compound; symmetry; case; theory; remark; ΔHf [eV atom⁻¹]; experiment
rhombohedral Al4NPSb2; R3m; -; PET-OMat-S (machine-learned potential); -; -0.2; -
hexagonal WVSe2Te2; P-6m2; -; rev-vdW-DF2; -; -0.4; -
rhombohedral ScYO3; R-3c; -; PW91; doubtful: it includes the strain energy of another functional's geometry; -3.5; -
monoclinic ZrVTi2Ge2Si6; C2; -; DFT-LDA; doubtful: it includes the strain energy of another functional's geometry; -0.6; -
orthorhombic IrCo6; Cmcm; -; PET-OMat-S (machine-learned potential); -; 0.2; -
CdCoO2; Pmmm; -; MS2; doubtful: it includes the strain energy of another functional's geometry; -0.8; -
rhombohedral Bi8Se9; R-3m; -; PBEsol+D3(BJ); doubtful: it includes the strain energy of another functional's geometry; -0.3; formation enthalpy = -500 kJ/mol (powder, 298 K, EMF of concentration cells)
MoRu2Al; Fm-3m; -; optB88-vdW; -; -0.3; -
orthorhombic TaSbS5; Cmcm; -; GGA-PBE; -; -0.1; -
monoclinic Cd2SeSO8; Pm; -; GGA-PBE; -; -1.1; -
hexagonal ZnSe; P63/mmc; -; PET-MAD-S 1.6 (machine-learned potential); doubtful: it includes the strain energy of another functional's geometry; -0.5; ZnSe (F-43m): formation enthalpy = -163 kJ/mol, or -0.8447 eV/atom (298 K)
rhombohedral Au4C2Ge; R3m; -; SCAN; doubtful: it includes the strain energy of another functional's geometry; 1.1; -
rhombohedral Sc2In2AlN5; R3m; -; rev-vdW-DF2; doubtful: it includes the strain energy of another functional's geometry; -1.0; -
monoclinic In2B3N3P2; Cm; -; GGA-PBE; -; 0.0; -
rhombohedral InGaAl2O6; R3; 88% unlike-species pairs, R3 ordering; MS2; doubtful: it includes the strain energy of another functional's geometry; -2.5; -
monoclinic Ta2Ti2CN3; Cm; -; LAK; doubtful: it includes the strain energy of another functional's geometry; -1.2; -